{"formula": "CoAlO4", "sg": "Cmmm", "xc": "GGA-PBEsol", "vL (polycrystal) [km/s]": 8.706, "polycrystalline transverse sound velocity [km/s]": 4.693, "elastic Debye temperature θD [K]": 754.3}
{"formula": "Ti4TaNb3C8", "sg": "C2/m", "case": "neutral Nb-on-Ti antisite (site 2 of 2), 48-atom cell", "xc": "GGA-PBEsol", "D(E) averaged from about 0.4 eV below to about 0.4 eV above EF [states/eV per atom]": 0.309}
{"formula": "orthorhombic magnesium silicon nitride", "sg": "Pna21", "case": "vanadium-on-Si substitution, site fraction 1/8", "xc": "GGA-PBEsol", "calculated max. energy gap near EF [eV]": 2.486, "calculated energy gap between occupied and unoccupied states [eV]": 0.233, "observed": "undoped MgSiN2 (wurtzite-type superstructure, orthorhombic, Pna21): band gap = 5.6 eV (powder, X-ray absorption and emission spectroscopy)"}
{"formula": "Mo5Se8Te2", "case": "neutral missing Se atom (V_Se) (site 7 of 8) in a sheet, 30-atom supercell", "xc": "GGA-PBEsol", "VBM depth below vacuum [eV]": 5.2}
{"formula": "La8Zn", "sg": "I4/mmm", "case": "(110) surface plane, thickness t = 22.6 Å", "xc": "HSE", "remark": "doubtful: it includes the strain energy of another functional's geometry", "surface energy γ [J/m²]": 0.7}
{"formula": "NbRu3", "sg": "I4/mmm", "case": "(100) surface plane, thickness t = 5.8 Å", "xc": "r²SCAN+SOC", "E_vac − EF [eV]": 4.6}
{"formula": "α-cristobalite silica", "sg": "P41212", "case": "Fe-on-Si substitution (Fe_Si), doped with 25% iron", "xc": "r²SCAN", "lattice parameter a [Å]": 4.897, "unit cell dimension c [Å]": 7.136, "mean distance between the dopant and its 4 nearest neighbours [Å]": 1.774, "relative change in volume per atom [%]": -1.273}
{"formula": "La3PdPtGe4", "sg": "Cm", "xc": "PET-MAD-S 1.6 (machine-learned potential)", "heat of formation [eV per atom]": -1.1}